{"formula": "TaPt₂", "sg": "Cmcm", "xc": "HSE06", "remark": "without LO-TO splitting", "top zone-centre optical mode [1/cm]": 185}
{"formula": "KNaNb2O6", "sg": "Pm", "case": "-0.75% biaxial strain in the (001) plane", "xc": "PBEsol", "V/N [Å^3/atom]": 12.5}
{"formula": "HgBe₇S₅Se₃", "sg": "P3m1", "xc": "r²SCAN+SOC", "CBM effective mass [m₀]": 0.91}
{"formula": "Ba₂Au", "sg": "Fm3̄m", "xc": "LDA", "E_form [eV/atom]": -0.48}
{"formula": "Mg₆Ga₂N", "sg": "Fm3̄m", "xc": "PET-OMAD-S (machine-learned potential)", "bulk modulus B0 [GPa]": 55}
{"formula": "ordered In₀.₇₅Al₀.₂₅P₀.₂₅As₀.₇₅", "sg": "R3m", "case": "uniaxially strained by -1.5% along [11̄00]", "xc": "PBEsol", "computed minimum direct band gap [eV]": 0.196}
{"formula": "Sc₂MoAl₅", "sg": "I4mm", "xc": "PET-OMat-S (machine-learned potential)", "remark": "without LO-TO splitting", "top zone-centre optical mode [1/cm]": 384}
{"formula": "BaGa₂S₂Se₂", "sg": "Cccm", "case": "in the unit cell of BaAl₂S₂Se₂", "xc": "PBEsol0", "computed band gap [eV]": 3.90}
{"formula": "ZnSiPSb", "sg": "Cc", "case": "+1.5% biaxial strain in the (001) plane", "xc": "r2SCAN", "V/N [Å^3/atom]": 23.1}
{"formula": "BaAu₂O₄", "sg": "I4₁/a", "case": "uniaxially strained by +2.4% along [001]", "experimental value": "unstrained BaAu2O4 (I41/a): volume 15.14 Å³/atom (diffraction)", "xc": "r²SCAN+D3(BJ)-ATM", "V/N [Å^3/atom]": 15.3}
{"formula": "cesium silver bismuth bromide double perovskite", "case": "(001) plane strained biaxially by +1%", "xc": "r2SCAN", "strain energy Es [meV/atom]": 0.867, "avg. in-plane stress (+ = tension) [GPa]": 0.407}
{"formula": "Sc₄Zr₂Bi₂ON", "sg": "I4/mmm", "xc": "r2SCAN", "near-Fermi-level density of states (DOS, window half-width ≈ 0.2 eV) [states/eV per atom]": 0.710, "arithmetic mean of the Voigt and Reuss shear moduli [GPa]": 28.47, "VRH Young's modulus [GPa]": 78.68, "C11 [GPa]": 232.3, "C12 [GPa]": 59.09, "C13 [GPa]": 71.89}
{"formula": "HfRu2P2", "sg": "I4/mmm", "xc": "PET-MAD-S 1.6 (machine-learned potential)", "arithmetic mean of the Voigt and Reuss shear moduli [GPa]": 92.18, "VRH Young's modulus [GPa]": 240.3, "C11 [GPa]": 321.6, "C12 [GPa]": 121.5, "C13 [GPa]": 145.5, "C33 [GPa]": 376.6}
{"formula": "scandium monotelluride", "sg": "P6₃/mmc", "case": "P = 1.5 GPa", "experimental value": "ScTe (P63/mmc) at ambient pressure: volume 24.71 Å³/atom (293 K, diffraction)", "xc": "HSE06", "V/N [Å^3/atom]": 24.5}
{"formula": "TiRhCuSn", "sg": "F-43m", "xc": "PET-OMat-S (machine-learned potential)", "remark": "without LO-TO splitting", "top zone-centre optical mode [1/cm]": 205}
{"formula": "PtNiCu2", "sg": "I4/mmm", "xc": "r2SCAN", "remark": "doubtful", "average electron speed at the Fermi level [10⁵ m/s]": 3.232}
{"formula": "BaAlAu₂Zn", "sg": "I4̄m2", "xc": "r2SCAN", "phonon-limited in-plane resistivity ρab at room temperature [μΩ-cm]": 26.02, "c-axis ρe-ph at room temperature [μΩ-cm]": 80.16, "λ": 0.685, "electronic mean free path at room temperature [nm]": 4.686}
{"formula": "MgRh₅", "sg": "R32", "case": "P = 12 GPa", "xc": "r2SCAN", "lowest q = 0 optical phonon frequency ν_opt (minus sign if imaginary) [1/cm]": 127.4}
{"formula": "Ni₃Sn₄", "sg": "C2/m", "xc": "HSE06", "near-Fermi-level density of states (DOS, window half-width ≈ 0.2 eV) [states/eV per atom]": 0.294}
{"formula": "Y3ScO6", "sg": "R-3", "case": "+1% uniaxial strain along [11-20]", "xc": "PBEsol", "lowest q = 0 optical phonon frequency ν_opt (minus sign if imaginary) [1/cm]": 104.0, "average ε∞": 4.196, "isotropically averaged refractive index n(λ → ∞)": 2.048}
{"formula": "ordered BeHg₀.₅Zn₀.₅Te₂", "sg": "Cm", "xc": "r2SCAN", "remark": "without LO-TO splitting", "top zone-centre optical mode [1/cm]": 454}
{"formula": "Sc₂ZrZn", "sg": "P4mm", "xc": "r²SCAN+SOC", "V/N [Å^3/atom]": 21.7}
{"formula": "SrMgAg₂Zn₂", "sg": "P3̄m1", "xc": "PET-OMat-S (machine-learned potential)", "lowest q = 0 optical phonon frequency ν_opt (minus sign if imaginary) [1/cm]": 55.93}
{"formula": "NiRu₃Cu₈", "sg": "P3̄m1", "xc": "HSE06", "computed band gap [eV]": 0.00}
{"formula": "ordered SnS₀.₇₅Se₀.₂₅Te", "sg": "P3m1", "xc": "rVV10", "bulk modulus B0 [GPa]": 35}
{"formula": "Au₂InZn₃", "sg": "P4̄m2", "xc": "PBEsol", "lowest q = 0 optical phonon frequency ν_opt (minus sign if imaginary) [1/cm]": 40.65}
{"formula": "Ba₂ZrPdO₆", "sg": "Fm3̄m", "xc": "MACE-MPA-0+D3(BJ) (machine-learned potential)", "E_form [eV/atom]": -2.53}
{"formula": "RbNa₂P", "sg": "Fm3̄m", "xc": "r²SCAN+D3(BJ)", "V/N [Å^3/atom]": 23.9}
{"formula": "SrRuTeO₆", "sg": "P312", "case": "uniaxially strained by -0.8% along [0001]", "xc": "HSEsol", "largest local magnetic moment (spin contribution) [μB]": 1.561}
{"formula": "TiGaB", "sg": "P-6m2", "case": "-1% biaxial strain in the (0001) plane", "xc": "PBEsol", "strain perpendicular to the (0001) plane [%]": 0.597}
{"formula": "Rh", "sg": "Fm-3m", "experimental value": "shear modulus 150 GPa (298 K), Young's modulus 370 GPa, C11 413 GPa (fcc, 300 K), C12 193.5 GPa (single crystal, 300 K), C44 184 GPa (fcc, 300 K)", "xc": "PBEsol", "near-Fermi-level density of states (DOS, window half-width ≈ 0.4 eV) [states/eV per atom]": 1.368, "arithmetic mean of the Voigt and Reuss shear moduli [GPa]": 180.1, "VRH Young's modulus [GPa]": 449.5, "C11 [GPa]": 477.9, "C12 [GPa]": 206.9, "C44 [GPa]": 217.9}
{"formula": "Cs₂Hg₃Zr₂S₈", "sg": "P1̄", "xc": "r2SCAN", "V/N [Å^3/atom]": 30.3}